{"formula": "Sr23BeHf4O32", "sg": "Cm", "xc": "DFT-PBEsol", "volume [Å³/atom]": 17}
{"formula": "Ca2AgTaO6", "sg": "No. 11", "xc": "DFT-r2SCAN", "volume [Å³/atom]": 13}
{"formula": "ThRh3C", "sg": "No. 221", "xc": "r2SCAN+rVV10", "volume [Å³/atom]": 15}
{"formula": "KBaVO4", "sg": "No. 62", "experimental value": "volume = 16.99 Å³/atom (diffraction)", "xc": "r2SCAN+rVV10", "volume [Å³/atom]": 17}
{"formula": "Zr4TaN4", "sg": "No. 87", "xc": "r2SCAN+rVV10", "volume [Å³/atom]": 13}
{"formula": "ordered Mg0.875Cd0.125", "sg": "No. 187", "xc": "DFT-r2SCAN", "volume [Å³/atom]": 22}
{"formula": "Mg4Sb2O9", "sg": "No. 165", "xc": "DFT-HSE06", "volume [Å³/atom]": 11}
{"formula": "InAsO3", "sg": "No. 160", "xc": "HSE06+D3", "volume [Å³/atom]": 15}
{"formula": "CuZn2InSe4", "sg": "No. 82", "xc": "DFT-r2SCAN", "volume [Å³/atom]": 24}
{"formula": "hollandite KTi6O12", "xc": "DFT-r2SCAN", "volume [Å³/atom]": 12}
{"formula": "Li2ZrWO6", "sg": "No. 146", "xc": "DFT-r2SCAN", "volume [Å³/atom]": 11}
{"formula": "Pb2O3 (lead sesquioxide)", "sg": "No. 14", "experimental value": "volume = 15.28 Å³/atom (diffraction)", "xc": "DFT-r2SCAN", "volume [Å³/atom]": 16}
{"formula": "Ba2PdAl", "sg": "No. 160", "xc": "optB86b-vdW", "volume [Å³/atom]": 37}
{"formula": "Mg8Hg3OsS12", "sg": "No. 1", "xc": "DFT-r2SCAN", "volume [Å³/atom]": 23}
{"formula": "UPtZn", "sg": "No. 62", "xc": "DFT-r2SCAN", "volume [Å³/atom]": 20}
{"formula": "Sr2BiV3O11", "sg": "No. 2", "xc": "DFT-r2SCAN", "volume [Å³/atom]": 14}
{"formula": "T′-La2PdO4", "sg": "I4/mmm", "experimental value": "volume = 14.82 Å³/atom (diffraction)", "xc": "DFT-r2SCAN", "volume [Å³/atom]": 15}
{"formula": "AgCdInS3", "sg": "No. 122", "xc": "DFT-r2SCAN", "volume [Å³/atom]": 25}
{"formula": "Ba3O2", "sg": "No. 109", "xc": "r2SCAN+rVV10", "volume [Å³/atom]": 36}
{"formula": "Mo2Ni6P3", "sg": "Pmmn", "xc": "DFT-r2SCAN", "volume [Å³/atom]": 12}
{"formula": "Nb2PdTe6", "sg": "No. 12", "xc": "rev-vdW-DF2", "volume [Å³/atom]": 27}
{"formula": "Lu3GeSe2", "sg": "Immm", "xc": "r2SCAN+rVV10", "volume [Å³/atom]": 22}
{"formula": "ThMo2Si2C", "sg": "P4/mmm", "xc": "DFT-r2SCAN", "volume [Å³/atom]": 16}
{"formula": "Mg5Ga7O15(OH)", "sg": "No. 1", "case": "spin polarisation off", "xc": "DFT-r2SCAN", "volume [Å³/atom]": 10}
{"formula": "LaMnC", "sg": "No. 129", "xc": "r2SCAN+rVV10", "volume [Å³/atom]": 17}
{"formula": "B19 WIr", "experimental value": "volume = 14.78 Å³/atom (diffraction)", "xc": "DFT-PBEsol", "volume [Å³/atom]": 15}
{"formula": "TiNbAs", "sg": "No. 62", "xc": "DFT-r2SCAN", "volume [Å³/atom]": 16}
{"formula": "C15 YIr2", "sg": "No. 227", "experimental value": "volume = 17.58 Å³/atom (diffraction)", "xc": "revTPSS", "volume [Å³/atom]": 18}
{"formula": "Cu2CdGeSe3S", "sg": "No. 8", "xc": "DFT-HSE06", "volume [Å³/atom]": 23}
{"formula": "CaIn2O4 (calcium indate)", "sg": "No. 227", "xc": "r2SCAN+rVV10", "volume [Å³/atom]": 14}
{"formula": "melilite-type La2Be2GeO7", "experimental value": "volume = 12.26 Å³/atom (diffraction)", "xc": "DFT-r2SCAN", "volume [Å³/atom]": 12}
{"formula": "LiGeON", "sg": "No. 29", "xc": "r2SCAN+rVV10", "volume [Å³/atom]": 11}